DFT results

Crystal; Symmetry; Case; Theory; Theoretical direct band gap [eV]; experiment
(11-20)-oriented LuNaSe2 surface; R-3m, rhombohedral; slab thickness = 10.0 Å; DFT (PBEsol); 1.624; -
NaCl-type GaN; -; -; HSE12; 4.514; GaN (wurtzite, P63mc): band gap 3.39 eV (298 K)
Sr2PdO4; Pbam; (010) surface, 14.6 Å film; HISS+SOC; 3.078; -
(001)-oriented ullmannite-type BiIrTe surface; -; slab thickness = 6.5 Å; TASK; 0.565; -
Sr2TeH2; I4/mmm; (100) surface, 8.2 Å film; DFT (PBEsol); 0.600; -
ordered Ge0.75Si0.25; Pmm2, orthorhombic; -; HSE06 hybrid DFT; 0.670; -
(11-20)-oriented TiBaF6 surface; R-3m, rhombohedral; slab thickness = 11.1 Å; HISS+SOC; 7.655; -
wolframite-type MoMgO4; P2/c, monoclinic; -; DFT-LDA; 2.629; MoMgO4 (C2/m): band gap 4.97 eV (single crystal, optical absorption edge)
(110)-oriented zincblende AlAs surface; -; slab thickness = 8.0 Å; PBE0@PBE; 3.021; bulk AlAs (zincblende, F-43m): smallest direct gap 3.02 eV (300 K)
(010)-oriented ordered Mg0.2Cd0.4Zn0.4S surface; Cm, monoclinic; slab thickness = 7.9 Å; DFT (PBEsol); 2.233; -
InGaAl2N4; C2/m; (010) surface, 7.5 Å film; HISS; 1.020; -
(11-20)-oriented ordered Ba0.8Ca0.2Te surface; R-3m, rhombohedral; slab thickness = 4.8 Å; DFT (PBEsol); 2.381; -